Y$_2$CoMnCSi$_2$ (Cm) by DFT-LDA => theoretical E$_{gap}$ 0.00 eV
GeFe2O4 (Fd-3m), -2% biaxial strain in the (111) plane by PET-OMat-S (machine-learned potential) => ΔE vs. the undeformed cell 6.556 meV atom⁻¹, mean in-plane stress σ$_∥$ (positive = tensile) -4.941 GPa
CaCu2Ga (R-3m) by GGA-PBEsol => elastic tensor component C$_{13}$ 19.13 GPa, elastic tensor component C$_{33}$ 82.77 GPa, elastic tensor component C$_{44}$ 16.85 GPa, Poisson's ratio (Voigt–Reuss–Hill average) 0.273, longitudinal sound velocity v$_l$ (polycrystalline) 4.494 km s⁻¹, transverse sound velocity v$_t$ of the polycrystalline aggregate 2.513 km s⁻¹
Mn-Ag-Cu compound MnAgCu$_2$ (R$\bar{3}$m) by OFR2 => magnetic moment per atom 0.00 μB per atom
C10H12Br2CuN4O2 (P-1) by rVV10 => V/N 10.6 Å³/atom; vs measured: volume 10.84 Å³/atom (123 K, diffraction)
GeCl$_2$Br$_2$ (C2/c) by DD-RSH-CAM => theoretical lowest direct bandgap 7.037 eV
Ti-Ir-Al compound TiIr$_4$Al$_3$ (P4/mmm) by mBEEF => D(E) averaged from about 0.2 eV below to about 0.2 eV above E$_F$ 0.200 states/eV per atom
K$_3$Na$_2$AuO$_2$Te (P$\bar{4}$m2) by r²SCAN => CBM effective mass 1.03 m₀
yttrium scandium aluminum nitride (Y$_3$Sc$_3$Al$_2$N$_8$) (R3m), +1.5% uniaxial strain along [1-100] by PET-OMAD-S (machine-learned potential) => ΔE vs. the undeformed cell 2.234 meV atom⁻¹, stress along the uniaxial loading direction (positive for tension) 4.024 GPa
Sc$_4$GaSeS$_2$ (P2/m) by SevenNet-l3i5 (machine-learned potential) (remark: without LO-TO splitting) => highest-frequency Γ mode without LO–TO splitting 310 cm⁻¹
hexagonal SmCo₃B₂ (P6/mmm), -2.4% strain applied along the [0001] axis by PBEsol+SOC => magnetic moment per atom 0.80 μB per atom; vs measured: unstrained SmCo3B2 (P6/mmm): saturation moment per atom 0.02 μB
NbCu3 (Fm-3m) by r²SCAN => V/N 13.1 Å³/atom